Simulation summary

Task: estimate the r2SCAN meta-GGA result for orthorhombic KCN [Pmmn] ([001], [100] shear strain component = +4.5%).
Answer: lowest optical phonon at the zone centre (negative if imaginary) 55.96 cm⁻¹, mean electronic relative permittivity 2.026 and long-wavelength refractive index (mean over directions) 1.423
Experiment gives unstrained KCN (cubic, Fm-3m) a refractive index of 1.41 (at 589 nm).

Task: estimate the DFT-LDA result for cubic CaHfF₆.
Answer: lowest optical phonon at the zone centre (negative if imaginary) 18.14 cm⁻¹, mean electronic relative permittivity 1.997, long-wavelength refractive index (mean over directions) 1.413 and birefringence (extraordinary less ordinary index) 0.000

Q: What does r2SCAN meta-GGA give for monoclinic Pb1 Se2 Te2 Zn3 [Pm]?
A: The lowest optical phonon at the zone centre (negative if imaginary) is 33.11 cm⁻¹.

Task: estimate the PET-MAD-S 1.6 (machine-learned potential) result for Ti2WC2Si [P-6m2].
Answer: lowest optical phonon at the zone centre (negative if imaginary) 61.48 cm⁻¹

Task: estimate the DFT (PBEsol) result for ScIr2Ga [Fm-3m].
Answer: lowest optical phonon at the zone centre (negative if imaginary) 155.3 cm⁻¹

Q: What does HSE06 hybrid DFT give for tetragonal Ge1 Pb1 Te4 [I422] (biaxially strained by -0.5% in the (001) plane)?
A: The lowest optical phonon at the zone centre (negative if imaginary) is -106.8 cm⁻¹.

Task: estimate the r2SCAN meta-GGA result for monoclinic Ca1 Cd1 Se1 Te2 Zn1 [C2].
Answer: lowest optical phonon at the zone centre (negative if imaginary) 27.51 cm⁻¹, mean electronic relative permittivity 5.976 and long-wavelength refractive index (mean over directions) 2.445

Task: estimate the rVV10 result for W2SnS3Se3 [Cm] (-1.6% biaxial strain in the (001) plane).
Answer: lowest optical phonon at the zone centre (negative if imaginary) 45.41 cm⁻¹

Q: What does r2SCAN meta-GGA give for CoSi [Immm] (on the lattice of RuSi) (remark: doubtful: differences from other cells or methods may come from unequal k-meshes, smearings or other settings)?
A: The lowest optical phonon at the zone centre (negative if imaginary) is 154.6 cm⁻¹.

Task: estimate the r2SCAN meta-GGA result for RbIn4I5 [I4/m] (+2.25% biaxial strain in the (001) plane, other dimensions held).
Answer: lowest optical phonon at the zone centre (negative if imaginary) 12.52 cm⁻¹

Task: estimate the rVV10 result for triclinic Br2 Nb1 Te2 [P1̄] (biaxially strained by +1.5% in the (001) plane).
Answer: lowest optical phonon at the zone centre (negative if imaginary) 52.63 cm⁻¹

Q: What does DFT (PBEsol) give for rhombohedral Mg2 S3 Te2 Zn3 [R3m] ([11̄00] axis strained uniaxially by +1%)?
A: The lowest optical phonon at the zone centre (negative if imaginary) is 27.18 cm⁻¹.

Q: What does DFT (PBEsol) give for hexagonal C2 Ga1 Se1 Ti4 [P6̄m2]?
A: The lowest optical phonon at the zone centre (negative if imaginary) is 101.0 cm⁻¹, the resistivity from phonons at 300 K (in the basal plane) is 14.88 μΩ cm, the resistivity from phonons at 300 K (along c) is 35.47 μΩ cm, the electron-phonon coupling constant λ is 0.173 and the electrons' mean free path at 300 K is 12.65 nm.

Task: estimate the DFT (PBEsol) result for monoclinic C3 Mo2 Ti2 [C2/m].
Answer: lowest optical phonon at the zone centre (negative if imaginary) 191.6 cm⁻¹

Q: What does HSE06 hybrid DFT give for Pt5CdP [P4/mmm]?
A: The lowest optical phonon at the zone centre (negative if imaginary) is 58.39 cm⁻¹.

Q: What does r2SCAN+rVV10 give for Ge2TeSe4S2 [C2] (on the lattice of Sn2TeSe4S2)?
A: The lowest optical phonon at the zone centre (negative if imaginary) is 38.10 cm⁻¹.

Q: What does PET-MAD-S 1.6 (machine-learned potential) give for GaAl2PSb2 [Imm2]?
A: The lowest optical phonon at the zone centre (negative if imaginary) is 67.24 cm⁻¹.

Task: estimate the DFT (PBEsol) result for Nb10CoRh [C2/m] (+1.5% biaxial strain in the (100) plane).
Answer: lowest optical phonon at the zone centre (negative if imaginary) -56.65 cm⁻¹

Task: estimate the r2SCAN meta-GGA result for wurtzite ZnO ([112̄0] axis strained uniaxially by -1%).
Answer: lowest optical phonon at the zone centre (negative if imaginary) 90.36 cm⁻¹, mean lattice thermal conductivity at 300 K 49.34 W/(m K), lattice thermal conductivity across the c axis at 300 K 47.19 W/(m K), lattice thermal conductivity along the c axis at 300 K 53.65 W/(m K) and mean lattice thermal conductivity at 300 K with a single isotope of each element 54.90 W/(m K)
When unstrained ZnO (P63mc) is measured, the thermal conductivity is 55 W/(m K) (along c, 295 K, time-domain thermoreflectance). When unstrained ZnO (wurtzite, P63mc) is measured, the thermal conductivity is 0.54 W/(cm K) (300 K) and the thermal conductivity is 60 W/(m K) (in the basal plane).

Task: estimate the r2SCAN+rVV10 result for rhombohedral Se5 Sn3 Te1 [R3].
Answer: lowest optical phonon at the zone centre (negative if imaginary) 58.37 cm⁻¹

Q: What does r2SCAN meta-GGA give for monoclinic Lu1 O3 Y1 [P2₁/m]?
A: The lowest optical phonon at the zone centre (negative if imaginary) is 106.7 cm⁻¹, the mean electronic relative permittivity is 3.561 and the long-wavelength refractive index (mean over directions) is 1.887.

Task: estimate the HSE06 hybrid DFT result for trigonal C1 Cl2 In2 [P3̄m1].
Answer: lowest optical phonon at the zone centre (negative if imaginary) 79.16 cm⁻¹

Q: What does r2SCAN+rVV10 give for rhombohedral Bi2 Ge1 Se4 [R3̄m] (at a pressure of 1.5 GPa)?
A: The lowest optical phonon at the zone centre (negative if imaginary) is 34.69 cm⁻¹.

Q: What does optB88-vdW give for trigonal Pt1 Se1 Te1 [P3̄m1]?
A: The lowest optical phonon at the zone centre (negative if imaginary) is 32.57 cm⁻¹.